Calculated properties

At the rev-vdW-DF2 level, SiCl3 (R-3) (at 1 GPa) shows a volume of 26 Å³ per atom.
At the MACE-MPA-0 (machine-learned potential) level, Ga<sub>4</sub>CaO<sub>7</sub> (C2/c) shows a volume of 14 Å³ per atom. In the lab, Ga4CaO7 (C2/c) shows a volume of 13.36 Å³/atom (diffraction).